Computed values

Formula  Space group  System  Theory  Result  observed
La₃P₂Se  C2/m, No. 12  -  r2SCAN+SOC  volume 28 Å³/atom  -
zinc-blende ZnS  F4̄3m, No. 216  -2% [001] uniaxial strain  PET-OMat-S (machine-learned potential)  volume 20 Å³/atom  unstrained ZnS (F-43m): volume 20.51 Å³/atom (diffraction)
HfZrCu₄  F4̄3m, No. 216  -  GGA-PBEsol  volume 14 Å³/atom  -
Y₂BiO₂  I4/mmm, No. 139  +3% [100] uniaxial strain  r2SCAN+SOC  density of states within about 0.2 eV of the Fermi level 0.131 states/eV per atom; uniaxial stress, positive in tension 2.376 GPa  -